Simulation summary

Task: estimate the DFT-PBEsol result for Ga2N5Sb3 [I-4m2].
Answer: volume 15.0 Å³ per atom

Task: estimate the DFT-PBEsol result for PuSn3 [Pm-3m] (remark: not the ground state).
Answer: volume 24.2 Å³ per atom
Experiment gives it a volume of 24.81 Å³/atom (diffraction).